Computed values

Within HSE06+D3, CO2 in Pbcn (at a pressure of 1.5 GPa) is found to have an electron effective mass m* of 0.71 m₀.
Within SevenNet-0 (machine-learned potential), intermetallic Co3Cu2Al in C2/m (remark: without LO-TO splitting) is found to have a highest-frequency Γ mode without LO–TO splitting of 326 cm⁻¹.
H4SnNBr3 in R3 was studied in PBEsol+D3(BJ) (remark: doubtful: it relaxed to a cell whose proportions differ from the given one's by over 8%), where its average volume per atom equals 19.9 A^3/atom.
Ti4InPbN2 in P-6m2 (-2.4% biaxial strain in the (0001) plane) was studied in r²SCAN, where its average volume per atom equals 14.5 A^3/atom.
Within DFT-LDA, Ir4SiGe in Pmn21 is found to have a DOS near EF (about ±0.4 eV) of 0.535 states/eV per atom.
Within HSEsol, TaGeW2Si2 in Amm2 (at a pressure of 20 GPa) is found to have a DOS near EF (about ±0.2 eV) of 0.420 states/eV per atom.
Within HSE, the hafnium titanium zirconium oxide HfTiZr2O2 in P1 (at a pressure of 3 GPa) is found to have a DOS near EF (about ±0.4 eV) of 0.242 states/eV per atom.
Experiment gives BaPt (P63/mmc) a = 5.057, c = 5.42 Å (293 K, diffraction). intermetallic BaPt in P63/mmc was studied in GGA-PBEsol, where its lattice parameter along the a axis equals 5.003 angstrom, its unit-cell edge length c equals 5.397 angstrom, its ρ equals 9.437 g/cm^3 and its average nearest-neighbor distance equals 2.943 angstrom.
Within Stillinger-Weber (force field), Zn8S6TeSe in Pm (remark: without LO-TO splitting) is found to have a highest-frequency Γ mode without LO–TO splitting of 458 cm⁻¹.
Within HSE06+D3(BJ), C14H22CuN4 in P-1 (at 0.5 GPa) (remark: doubtful: the cell isn't fully relaxed) is found to have a computed bandgap of 3.23 eV.
LiNaBi2Se4 in P2/m was studied in DFT-LDA (remark: doubtful: it includes the strain energy of another functional's geometry), where its E_f equals -0.71 eV atom⁻¹.
La4SSe5 in Immm was studied in AM05 (remark: doubtful), where its hole effective mass (harmonic mean over directions) equals 0.736 m₀.